Computed values

Crystal, Space group, Functional, Remark, Result, experimental value
BaMnO3, "P63mc, no. 186", r²SCAN+rVV10, in its own antiferromagnetic order, total magnetic moment per atom 0.00 μ_B/atom, -
L12 YPt3, Pm-3m, r²SCANh, -, volume per atom 17.1 Å³ per atom, volume 16.84 Å³/atom (diffraction)
ilmenite NaBiO3, -, HSE06+D3, -, formation energy from the elements -1.18 eV atom⁻¹, -
ScCo2, "Fd-3m, no. 227", LDA, -, volume per atom 12.3 Å³ per atom, volume 13.63 Å³/atom (diffraction)
CsLu7Se11, "Cmce, no. 64", vdW-DF3-opt2, -, volume per atom 27.9 Å³ per atom, "volume 28.19 Å³/atom (293 K, diffraction)"
NiO, "Fm-3m, no. 225", PBE0, -, G_iso 108 GPa; tensile modulus (isotropic) 277 GPa; orientation-averaged Poisson's ratio 0.284; C11 391 GPa; C12 124 GPa; C13 124 GPa, "shear modulus 84 GPa (298 K, fully dense), Young's modulus 231.9 GPa (single crystal, 298 K), Poisson's ratio 0.28 (single crystal, 298 K), C11 334 GPa (read from graph), C12 125 GPa (NaCl-type, 296 K)"
La3CuO2S3, "Pnma, no. 62", vdW-DF3-opt2, -, formation energy from the elements -2.58 eV atom⁻¹, -
c-Zr3N4, I-43d, LAK, -, a-axis lattice constant 6.853 angstrom, a = 6.74 Å (cubic (c-Zr3N4))